Simulation summary

Calculations on HfNbCrN₃ [P3m1] with PET-OMat-S (machine-learned potential) (remark: not the ground state) yield an elastic constant C44 of 115.7 GPa, a maximum zone-centre vibrational frequency of the computational cell of 556.9 1/cm, a ν (Hill average) of 0.293, a longitudinal sound velocity v_l (polycrystalline) of 6.245 km/s, a polycrystalline transverse sound velocity of 3.377 km/s and a Θ_D (elastic) of 512.3 K. Calculations on Hg₂SeS [P4̄m2] with PET-MAD-S 1.6+D3(BJ) (machine-learned potential) yield an elastic constant C44 of 19.29 GPa, a ν (Hill average) of 0.392, a longitudinal sound velocity v_l (polycrystalline) of 2.987 km/s, a polycrystalline transverse sound velocity of 1.261 km/s and a Θ_D (elastic) of 140.7 K. With PET-OMAD-S (machine-learned potential), we obtain for CdSnPBi [R3m] an elastic constant C44 of 5.36 GPa, a ν (Hill average) of 0.359, a longitudinal sound velocity v_l (polycrystalline) of 2.966 km/s, a polycrystalline transverse sound velocity of 1.390 km/s and a Θ_D (elastic) of 148.9 K. Calculations on TaScC₂ [R3̄m] with SevenNet-0 (machine-learned potential) yield an elastic constant C44 of 151.3 GPa, a ν (Hill average) of 0.284, a longitudinal sound velocity v_l (polycrystalline) of 6.860 km/s, a polycrystalline transverse sound velocity of 3.766 km/s and a Θ_D (elastic) of 545.1 K. With PBE, we obtain for fcc Pt an elastic constant C44 of 64.90 GPa. In the lab, it shows a C44 of 76.5 GPa (single crystal, 300 K). With PBEsol, we obtain for Nb₂SrCaO₆ [P4/mmm] an elastic constant C44 of 46.79 GPa, a ν (Hill average) of 0.321, a longitudinal sound velocity v_l (polycrystalline) of 7.445 km/s, a polycrystalline transverse sound velocity of 3.824 km/s and a Θ_D (elastic) of 545.1 K. With r²SCAN, we obtain for Ga₃NAs₂ [I4̄m2] an elastic constant C44 of 61.68 GPa, a ν (Hill average) of 0.263, an empirically predicted hardness H_V of 7.962 GPa, a longitudinal sound velocity v_l (polycrystalline) of 5.403 km/s, a polycrystalline transverse sound velocity of 3.066 km/s and a Θ_D (elastic) of 384.4 K. With MACE-MPA-0 (machine-learned potential), we obtain for ZnMg₅Se₆ [P4/mmm] an elastic constant C44 of 41.75 GPa. With PET-OMat-S (machine-learned potential), we obtain for In₂AuPd₂ [P3m1] an elastic constant C44 of 14.85 GPa. Calculations on Pd5CuSn6 [P-3m1] with PET-OMat-S (machine-learned potential) yield an elastic constant C44 of 49.10 GPa, a ν (Hill average) of 0.395, a longitudinal sound velocity v_l (polycrystalline) of 3.671 km/s, a polycrystalline transverse sound velocity of 1.531 km/s and a Θ_D (elastic) of 188.4 K. Calculations on ZnCdCu₂O₄ [P4/mmm] with SevenNet-l3i5 (machine-learned potential) yield an elastic constant C44 of 57.69 GPa, a ν (Hill average) of 0.364, a longitudinal sound velocity v_l (polycrystalline) of 5.613 km/s, a polycrystalline transverse sound velocity of 2.595 km/s and a Θ_D (elastic) of 393.5 K. With PET-OMat-S (machine-learned potential), we obtain for Ni₃Pd₃CoMn [P4̄m2] an elastic constant C44 of 94.96 GPa, a ν (Hill average) of 0.305, a longitudinal sound velocity v_l (polycrystalline) of 5.031 km/s, a polycrystalline transverse sound velocity of 2.664 km/s and a Θ_D (elastic) of 377.6 K. With PBE, we obtain for rock-salt TaC an elastic constant C44 of 181.1 GPa, a ν (Hill average) of 0.226, a longitudinal sound velocity v_l (polycrystalline) of 6.620 km/s, a polycrystalline transverse sound velocity of 3.939 km/s and a Θ_D (elastic) of 580.1 K. Experimentally, TaC (Fm-3m) has a C44 of 153 GPa (B1, single crystal, ultrasonics), a Poisson's ratio of 0.24 (298 K) and a Debye temperature of 616 K (calorimetric, per gram-atom of alloy, low-temperature heat capacity). With MACE-MPA-0 (machine-learned potential), we obtain for CaGdCuO4 [I4mm] an elastic constant C44 of 72.15 GPa. Calculations on Fe₈TaW₃ [P3m1] with SevenNet-0 (machine-learned potential) yield an elastic constant C44 of 63.83 GPa. With r²SCAN, we obtain for SrCs₃ [Pm3̄m] an elastic constant C44 of 2.39 GPa and a ν (Hill average) of 0.323. With r²SCAN, we obtain for rock-salt ZrN [Fm3̄m] an elastic constant C44 of 123.9 GPa, a ν (Hill average) of 0.253, a longitudinal sound velocity v_l (polycrystalline) of 8.082 km/s, a polycrystalline transverse sound velocity of 4.645 km/s and a Θ_D (elastic) of 669.6 K. In experiments on it, the C44 is 138 GPa (295 K, neutron scattering), the Poisson's ratio is 0.25 and the Debye temperature is 515 K (B1, calorimetric, computed per mole of metal atoms, not per mole of all atoms, low-temperature specific heat). Calculations on Nb₂LiNaSe₆ [R3] with MACE-MPA-0+D3(BJ) (machine-learned potential) (remark: doubtful: the cell is unstable against strain in DFT) yield an elastic constant C44 of 2.42 GPa and a ν (Hill average) of 0.438. Calculations on MoSiC2 [P-4m2] with PET-MAD-S 1.6 (machine-learned potential) yield an elastic constant C44 of 61.20 GPa, a ν (Hill average) of 0.367, a longitudinal sound velocity v_l (polycrystalline) of 7.123 km/s, a polycrystalline transverse sound velocity of 3.264 km/s and a Θ_D (elastic) of 482.7 K. With MACE-MPA-0 (machine-learned potential), we obtain for Al₂Ga₂NSb₃ [P4̄m2] (remark: doubtful: it relaxed to a cell whose proportions differ from the given one's by over 8%) an elastic constant C44 of 29.45 GPa, a ν (Hill average) of 0.372, an empirically predicted hardness H_V of 2.362 GPa, a longitudinal sound velocity v_l (polycrystalline) of 3.965 km/s, a polycrystalline transverse sound velocity of 1.788 km/s and a Θ_D (elastic) of 207.3 K. Calculations on HgZnTe2 [R3m] with PBE (remark: doubtful) yield an elastic constant C44 of 14.84 GPa, a ν (Hill average) of 0.318, a longitudinal sound velocity v_l (polycrystalline) of 3.012 km/s, a polycrystalline transverse sound velocity of 1.557 km/s and a Θ_D (elastic) of 162.1 K. With MACE-MPA-0+D3(BJ) (machine-learned potential), we obtain for ScIn₃O₆ [R3] an elastic constant C44 of 66.30 GPa, a ν (Hill average) of 0.321, a longitudinal sound velocity v_l (polycrystalline) of 6.291 km/s, a polycrystalline transverse sound velocity of 3.230 km/s and a Θ_D (elastic) of 461.6 K. Calculations on PtCu₄Fe₅ [P4/mmm] with PET-OMat-S (machine-learned potential) yield an elastic constant C44 of 103.2 GPa, a ν (Hill average) of 0.304, a longitudinal sound velocity v_l (polycrystalline) of 5.097 km/s, a polycrystalline transverse sound velocity of 2.705 km/s and a Θ_D (elastic) of 389.6 K. With MACE-MPA-0+D3(BJ) (machine-learned potential), we obtain for MgZnGe2O6 [R3] an elastic constant C44 of 55.64 GPa, a ν (Hill average) of 0.300, a longitudinal sound velocity v_l (polycrystalline) of 7.100 km/s, a polycrystalline transverse sound velocity of 3.793 km/s and a Θ_D (elastic) of 585.8 K. With MACE-MPA-0 (machine-learned potential), we obtain for Ca3In3CdPb [R-3m] an elastic constant C44 of 17.12 GPa, a ν (Hill average) of 0.323, a longitudinal sound velocity v_l (polycrystalline) of 2.799 km/s, a polycrystalline transverse sound velocity of 1.431 km/s and a Θ_D (elastic) of 155.1 K. Calculations on CdLi₃ [Fm3̄m] with PW91 yield an elastic constant C44 of 20.05 GPa and a ν (Hill average) of 0.335. With MACE-MPA-0 (machine-learned potential), we obtain for AlNbN [P31m] an elastic constant C44 of 69.09 GPa. Calculations on Ga₃P₂Sb [P3m1] (at the lattice parameters of In₃P₂Sb) with MACE-MPA-0 (machine-learned potential) yield an elastic constant C44 of 21.94 GPa, a ν (Hill average) of -0.011, a longitudinal sound velocity v_l (polycrystalline) of 3.463 km/s, a polycrystalline transverse sound velocity of 2.462 km/s and a Θ_D (elastic) of 256.7 K. With SevenNet-l3i5 (machine-learned potential), we obtain for AlSc₃O₆ [R3] an elastic constant C44 of 85.45 GPa, a ν (Hill average) of 0.296, a longitudinal sound velocity v_l (polycrystalline) of 8.656 km/s, a polycrystalline transverse sound velocity of 4.657 km/s and a Θ_D (elastic) of 694.3 K. With PET-OMat-S (machine-learned potential), we obtain for CdHgS2 [P-4m2] an elastic constant C44 of 25.37 GPa, a ν (Hill average) of 0.349, a longitudinal sound velocity v_l (polycrystalline) of 3.537 km/s, a polycrystalline transverse sound velocity of 1.704 km/s and a Θ_D (elastic) of 191.1 K. Calculations on Ga₂InScO₆ [R3] with SevenNet-0 (machine-learned potential) yield an elastic constant C44 of 54.57 GPa, a ν (Hill average) of 0.328, a longitudinal sound velocity v_l (polycrystalline) of 6.483 km/s, a polycrystalline transverse sound velocity of 3.280 km/s and a Θ_D (elastic) of 488.2 K. With revPBE, we obtain for Nowotny–Juza ZnLiP an elastic constant C44 of 50.84 GPa, a ν (Hill average) of 0.184, a longitudinal sound velocity v_l (polycrystalline) of 5.975 km/s, a polycrystalline transverse sound velocity of 3.717 km/s and a Θ_D (elastic) of 480.8 K.